| formula | symmetry | system | lab value | method | remark | volume per atom [Å^3/atom] |
|---|---|---|---|---|---|---|
| trigonal HfPt4Se7Te3 | P3m1 | - | - | r2SCAN+rVV10 | - | 23.4 |
| C5H8O3S2 | P21/c | - | volume 11.37 Å³/atom (150 K, diffraction) | rVV10 | - | 10.8 |
| tetragonal GeSb2S4 | I-4m2 | - | - | optB88-vdW | - | 24.4 |
| orthorhombic ordered Zr2Al0.5In0.5 | Pmma | - | - | r2SCAN | - | 21.5 |
| trigonal Ge4Si7C | P3m1 | - | - | r2SCAN+SOC | - | 19.3 |
| rhombohedral In4NSb3 | R3m | - | - | r2SCAN | - | 30.0 |
| monoclinic TaCoTe2 | P2_1/c | pressure: 3 GPa | TaCoTe2 (P21/c) at ambient pressure: volume 22.21 Å³/atom (298 K, diffraction) | r2SCAN+D3(BJ) | - | 20.9 |
| Y2NbVO8 | I-4m2 | +0.5% biaxial strain in the (110) plane | - | r2SCAN | - | 14.0 |
| rhombohedral Au2RuBr6 | R-3 | - | - | optPBE-vdW | - | 27.1 |
| tetragonal CoPt4Ni3 | I4/mmm | pressure: 4.5 GPa | - | EAM (force field) | - | 12.4 |
| SrMn3O4 | Cmmm | - | - | r2SCAN | - | 13.6 |
| cubic AlPd3 | Pm-3m | - | - | PET-OMat-S (machine-learned potential) | - | 14.9 |
| ZrNi2Sn | Fm-3m | - | volume 15.45 Å³/atom (diffraction) | PBEsol | - | 15.1 |
| Ga2Al5As4Sb3 | R3m | - | - | PET-OMat-S (machine-learned potential) | - | 26.3 |
| orthorhombic TlNaBi2Ti4O12 | Amm2 | - | - | SevenNet-0 (machine-learned potential) | - | 14.0 |
| tetragonal BiFe2AlO6 | P4/mmm | - | - | SevenNet-l3i5 (machine-learned potential) | - | 11.8 |
| hexagonal ordered Ta0.5Nb0.5B2 | P6/mmm | - | - | PET-OMat-S (machine-learned potential) | - | 9.3 |
| tetragonal Ag2Cu2O3 | I4_1/amd | pressure: 3 GPa | Ag2Cu2O3 (I41/amd) at ambient pressure: volume 13.22 Å³/atom (diffraction) | SevenNet-l3i5 (machine-learned potential) | - | 13.4 |
| orthorhombic CoNiSi4 | Pmmn | - | - | MACE-MPA-0 (machine-learned potential) | - | 13.2 |
| cubic V7AlN2 | Fm-3m | - | - | r2SCAN | - | 12.0 |
| rhombohedral ordered AlP0.2As0.8 | R-3m | - | - | r2SCAN | - | 17.7 |
| orthorhombic Nb3Co4Ge4 | Immm | - | - | PBEsol | - | 13.6 |
| trigonal InAlWO6 | P-31c | - | - | PBEsol | - | 11.0 |
| orthorhombic W2MoCo3 | Pmm2 | pressure: 6 GPa | - | r2SCAN | - | 12.7 |
| orthorhombic VNb2WSi4 | Pmmm | pressure: 12 GPa | - | SevenNet-l3i5 (machine-learned potential) | doubtful: it relaxed to a cell whose proportions differ from the given one's by over 8% | 14.1 |
| rhombohedral ZnBi2Se4 | R3m | - | - | rev-vdW-DF2 | - | 29.6 |
| Nb6Co7 mu phase | - | - | - | PBEsol | - | 13.2 |
| A15 Mo3Pt | Pm-3n | - | volume 15.50 Å³/atom (diffraction) | LDA | - | 15.0 |
| tetragonal CaRu2BPb2 | P4/mmm | - | - | LAK | - | 20.7 |
| Ag2GaAsSe4 | I-4 | - | - | AM05 | - | 26.0 |
| BaNbS3 | Pm-3m | +0.5% biaxial strain in the (001) plane | - | r2SCAN | - | 23.3 |
| monoclinic LiLu2NbO6 | P2_1/c | (010)-plane biaxial strain: +1.6% | - | PBEsol | - | 11.7 |